Crystal & Symmetry & Theory & Volume [Å³/atom] & experiment \\
\hline
SiSn & P-3m1, trigonal & GFN1-xTB (tight binding) & 26 & - \\
alpha-quartz silica & - & MACE-MPA-0 (machine-learned potential) & 13 & volume 12.55 Å³/atom (diffraction) \\